First-principles data

compound	symmetry	system	method	remark	result	observed
TiMoN2	P-6, #174	(0001) plane strained biaxially by +1.6%	DFT-r2SCAN	-	unit-cell parameter a 5.159 angstrom; unit-cell parameter c 5.621 angstrom; crystal density 6.608 g/cc; mean NN distance 2.028 angstrom; minimum first-shell distance around Ti 1.974 angstrom; maximum first-shell Ti–neighbour separation r_max 2.142 angstrom	-
PdNiAs	P-62m, #189	[11-20] axis strained uniaxially by +2.4%	PET-MAD-S 1.6 (machine-learned potential)	-	energy difference ΔE with respect to the unstrained lattice 2.440 meV per atom; uniaxial tensile stress (negative in compression) 2.348 GPa	-
B2 TaRu	Pm-3m, #221	-	MS2	-	V/N 16 A^3/atom	volume = 16.19 Å³/atom (diffraction)
MoW3Se6Te2	-	freestanding sheet	DFT-r2SCAN	doubtful	electron affinity χ 3.4 eV	-
BaSrNi4	Pnma, #62	-	DFT-PBE	-	unit-cell parameter a 8.730 angstrom; b lattice parameter 5.320 angstrom; unit-cell parameter c 9.203 angstrom	-
Au3Fe	C2/m, #12	-	DFT-PBE	-	mean Au-site bond distance (CN = 12) 2.878 angstrom	-
cubic strontium titanium trioxide	-	-	DFT-PBE	-	Voigt-Reuss-Hill Poisson ratio ν_VRH 0.235; polycrystalline longitudinal elastic wave velocity vl 7.941 km s⁻¹; transverse elastic wave velocity in the polycrystal 4.673 km s⁻¹; Debye temperature from elastic constants 669.0 K	Poisson's ratio = 0.24, longitudinal speed of sound = 8.03 km/s (perovskite, isotropic aggregate value), transverse speed of sound = 4.77 km/s (perovskite, isotropic aggregate value), Debye temperature = 490 K
wurtzite AlN	P63mc	on the lattice of GaN	PBE+D3(BJ)	-	theoretical Eg (direct) 3.408 eV	unstrained AlN (hexagonal, P63mc): band gap = 6.3 eV
ZnSiSb2	P4/mmm	-	WC	doubtful	N(E) within ~0.2 eV of EF 0.456 states/eV per atom	-
YZnSi	P-62m, #189	-	DFT-PBE	-	E_form -0.6 eV/atom	-
BaSrF2Cl2	Imma	-	DFT-r2SCAN	-	theoretical Eg (direct) 6.197 eV	-
BST 50/50	Fm-3m, #225	+1.6% strain along [001], no Poisson relaxation	DFT-PBEsol	-	theoretical energy gap 1.6 eV	Ba0.5Sr0.5TiO3 (alloy, Pm-3m): optical gap = 3.2 eV (film, spin-coated at 8000 rpm on Si(100), annealed 850 C, reflectance Tauc plot)
face-centered cubic palladium	-	-	DFT (LDA)	-	K0 228 GPa	bulk modulus = 184 GPa (fcc)
Ti3S2	R32	-	DFT (LDA)	-	theoretical energy gap 0.0 eV	-
HfZrO4	P-4m2	at 16 GPa	CHGNet 0.3.0 (machine-learned potential)	without LO-TO splitting	highest phonon wavenumber at q = 0 (without LO–TO splitting) 709 cm⁻¹	-
Pb5SSe4	I4/mmm	-0.75% biaxial strain in the (110) plane	DFT-PBE	-	V/N 29 A^3/atom	-
nickel	Im-3m, #229	-	EAM (force field)	-	V/N 11 A^3/atom	Ni (Fm-3m): volume = 10.94 Å³/atom (diffraction)
Ca2PbSnO6	I4/m, #87	cell parameters taken from Ca2PbTiO6	DFT-PBEsol	-	theoretical Eg (direct) 1.578 eV	-
iron tribromide	R-3, #148	(0001) plane strained biaxially by +2.4%	rVV10	-	total magnetic moment per atom 0.0 μB per atom	-
RbAgAu6S4	Cm	-1% uniaxial strain along [010]	DFT-PBE	-	unit-cell parameter a 17.27 angstrom; b lattice parameter 4.448 angstrom; unit-cell parameter c 8.675 angstrom; crystal density 7.492 g/cc; mean NN distance 2.450 angstrom; minimum first-shell distance around Ag 2.485 angstrom	-
Hf2ZrSiSe8	Cm, #8	-	DFT (LDA)	doubtful: it includes the strain energy of another functional's geometry	E_form -0.9 eV/atom	-
BaTaO3	Pm-3m, #221	(111) plane strained biaxially by -2%	rev-vdW-DF2	-	V/N 13 A^3/atom	-
InAl2As3	P3m1, #156	+2.4% strain along [0001], no Poisson relaxation	SevenNet-l3i5 (machine-learned potential)	-	energy difference ΔE with respect to the unstrained lattice 4.754 meV per atom; uniaxial tensile stress (negative in compression) 2.430 GPa	-
L12 AuCu3	Pm-3m, #221	(001) plane strained biaxially by -0.8%	BLYP	doubtful	average band velocity magnitude at EF 8.910 10⁵ m/s	-